PET-OMAD-S+D3(BJ) (machine-learned potential) gives B1 RbF (+2% uniaxial strain along [001]) a volume of 21.5 Å^3/atom. Experimentally, unstrained RbF (Fm-3m) has a volume of 22.43 Å³/atom (diffraction).
PET-OMat-S (machine-learned potential) gives orthorhombic HfCr2N [Immm] a volume of 13.2 Å^3/atom.
MACE-MPA-0 (machine-learned potential) predicts that tetragonal Ca2LuPd7P3 [I-4m2] has a volume of 17.8 Å^3/atom.
optB88-vdW gives orthorhombic GeBrF3 [Cmc21] (at 3 GPa) a volume of 17.1 Å^3/atom.